Computed values

Crystal & Symmetry & System & lab value & Theory & Remark & Result \\
\hline
Hf₂VCN₂ & P3m1, no. 156 & - & - & DFT-r2SCAN & - & density of states N(E) averaged over approximately E_F ± 0.2 eV 0.364 states/eV per atom; unscreened plasma energy averaged over polarisation directions 4.107 eV; ħω_p,ab 4.697 eV; Drude plasma energy ħω_p along the c axis 2.546 eV; ρ × λ (directional average) 13.19 10⁻¹⁶ Ω m²; resistivity–mean free path product in the basal plane 10.11 10⁻¹⁶ Ω m² \\
δ-TiH2 & Fm-3m & - & formation enthalpy -144 kJ/mol (cubic, 298 K) & DFT-PBE & - & E_form -0.49 eV atom⁻¹ \\
hexagonal VB₂ & - & - & Debye temperature 693 K (calorimetric, low temperature, acoustic modes only convention, low-temperature heat capacity) & PET-MAD-S 1.6 (machine-learned potential) & - & single-crystal elastic constant C44 215.6 GPa; Poisson's ratio from the Hill-averaged bulk and shear moduli 0.128; v_L (polycrystal) 10.39 km s⁻¹; transverse wave speed c_T in a polycrystalline solid 6.785 km s⁻¹; θ_D from the mean sound velocity 1120 K \\
ScP₂ & P6/mmm, no. 191 & - & - & DFT-PBE & - & computed energy gap 0.00 eV \\
TaMo₂ & I4/mmm, no. 139 & - & - & DFT-PBEsol & - & cell volume per atom 16.0 A^3/atom \\
Al₃BAs₄ & P4̄3m, no. 215 & - & - & PET-OMAD-S (machine-learned potential) & - & isotropic average of the lattice thermal conductivity tensor at 300 K 59.83 W/m·K; average κ_L at 300 K (isotopically pure) 59.98 W/m·K \\
scheelite-type SrMoO₄ & - & - & C44 34.9 GPa (tetragonal, single crystal, 298 K), Poisson's ratio 0.3, longitudinal speed of sound 5.106 km/s (298 K, Hill average from single-crystal elastic constants, ultrasonic pulse), transverse speed of sound 2.83 km/s (298 K, Hill average from single-crystal elastic constants, ultrasonic pulse), Debye temperature 252 K (scheelite, from elastic constants) & DFT-PBEsol & - & single-crystal elastic constant C44 33.74 GPa; maximum phonon frequency at Γ (simulation cell) 880.9 cm-1; Poisson's ratio from the Hill-averaged bulk and shear moduli 0.298; v_L (polycrystal) 4.960 km s⁻¹; transverse wave speed c_T in a polycrystalline solid 2.662 km s⁻¹; θ_D from the mean sound velocity 363.6 K \\
InAlP₂ & P3m1, no. 156 & - & - & PBE+SOC & - & m_e* 0.37 m_e \\
zinc-blende ZnSe & F4̄3m, no. 216 & - & highest zone-centre phonon 205 cm⁻¹ (zinc blende, powder, 300 K, Raman scattering) & DFT-PBEsol & without LO-TO splitting & highest Γ-point phonon frequency 210 cm-1 \\
HfZrV₂N₄ & Cmmm, no. 65 & with the lattice vectors of HfZrTi₂N₄ & - & DFT-PBEsol & - & mean NN distance 2.186 Å; average nearest-neighbor distance at the 6-coordinate V site 2.196 Å \\
magnesite (MgCO₃) & R3̄c, no. 167 & -0.8% (101̄0) biaxial strain & unstrained MgCO3 (R-3c): volume 9.31 Å³/atom (297 K, diffraction) & DFT (LDA) & - & cell volume per atom 9.0 A^3/atom \\
B2 RhAl & Pm-3m & at 3 GPa & - & DFT (LDA) & - & computed energy gap 0.00 eV \\
zinc-blende ZnO & - & -2% (111) biaxial strain & - & PET-MAD-S 1.6+D3(BJ) (machine-learned potential) & - & E_strained − E_unstrained 7.531 meV per atom; mean biaxial stress (tension positive) -5.070 GPa \\
rock-salt TaC & - & - & - & DFT-PBEsol & without LO-TO splitting & highest Γ-point phonon frequency 563 cm-1 \\
ZnAl2Se4 & I-4 & - & - & DFT (LDA) & - & polycrystalline shear modulus in the Voigt-Reuss-Hill approximation 27.91 GPa; E_VRH 70.00 GPa; single-crystal elastic constant C11 69.25 GPa; single-crystal elastic constant C12 34.26 GPa; single-crystal elastic constant C13 37.16 GPa \\
antifluorite Li₂Te & Fm3̄m, no. 225 & uniaxial strain ε = +2.4% along [111] & - & DFT-HSE06 & - & computed energy gap 3.71 eV \\
β-cristobalite SiO₂ & I4̄2d, no. 122 & - & - & rev-vdW-DF2 & - & hole effective mass (harmonic mean over directions) 5.404 m_e \\
body-centered cubic Ta & - & - & shear modulus 68.6 GPa (bcc), Young's modulus 186 GPa (bulk), C11 260.23 GPa (cubic, single crystal, 298 K), C12 161 GPa (bcc), C44 82.6 GPa (single crystal) & DFT-PBEsol & - & density of states N(E) averaged over approximately E_F ± 0.4 eV 1.276 states/eV per atom; polycrystalline shear modulus in the Voigt-Reuss-Hill approximation 64.71 GPa; E_VRH 175.8 GPa; single-crystal elastic constant C11 278.6 GPa; single-crystal elastic constant C12 170.5 GPa; single-crystal elastic constant C44 73.00 GPa \\
ScY₂GaN₄ & R3̄m, no. 166 & with the lattice vectors of ScIn₂GaN₄ & - & DFT-PBE & - & computed direct band gap 1.222 eV \\
KYTe₂ & R3̄m, no. 166 & - & - & LAK & - & m_e* 0.53 m_e \\
3C-SiC & F-43m & - & electron mass 0.31 m_e (zincblende) & PW91 & - & m_e* 0.29 m_e \\
TaMo & Pm3̄m, no. 221 & with the lattice vectors of WMo & - & EAM (force field) & - & v_L (polycrystal) 5.198 km s⁻¹; transverse wave speed c_T in a polycrystalline solid 2.572 km s⁻¹; θ_D from the mean sound velocity 341.8 K \\
Mg3ZnTe4 & P-43m & - & - & PET-OMAD-S (machine-learned potential) & - & bulk modulus 37 GPa \\
zinc-blende AlAs & F-43m & - & volume 22.67 Å³/atom (diffraction) & GFN1-xTB (tight binding) & - & cell volume per atom 21.7 A^3/atom \\